Within SG4, CaMgRh2N2 [P4/mmm] is found to have a volume of 14.1 Å³ per atom.
Within PET-MAD-S 1.6 (machine-learned potential), AgZnGaSe3 [Cm] is found to have a volume of 24.2 Å³ per atom.
Within r2SCAN+D3(BJ), SO2Cl2 (sulfuryl chloride) [Fdd2] (under 4 GPa pressure) is found to have a volume of 17.3 Å³ per atom.
Within PET-OMAD-S+D3(BJ) (machine-learned potential), NaTlCdS2 [C2/m] is found to have a volume of 23.5 Å³ per atom.
Cu3Au-type Ni3In (+2.4% [001] uniaxial strain) was studied in MACE-MPA-0 (machine-learned potential), where its volume equals 13.2 Å³ per atom.
YAgSeS [P3m1] (-0.5% equibiaxial strain in (0001)) was studied in PBEsol, where its volume equals 23.6 Å³ per atom.
Mg2Cd3S5 [R-3m] (-2% biaxial strain in the (10-10) plane) was studied in PET-OMAD-S+D3(BJ) (machine-learned potential), where its volume equals 17.7 Å³ per atom.
Within r2SCAN+D3(BJ), Tl2H2TeSe [P-1] is found to have a volume of 28.1 Å³ per atom.
Mg6CuAl [Amm2] was studied in r2SCAN+rVV10, where its volume equals 19.4 Å³ per atom.
Ti6PdPt [Pm-3] was studied in HISS, where its volume equals 15.8 Å³ per atom.
δ1-molybdenum mononitride was studied in HSE06, where its volume equals 9.8 Å³ per atom. In the lab, MoN (P63mc) shows a volume of 10.01 Å³/atom (diffraction).
Pd6In3Hf2Ga [Cmmm] was studied in PBEsol, where its volume equals 17.0 Å³ per atom.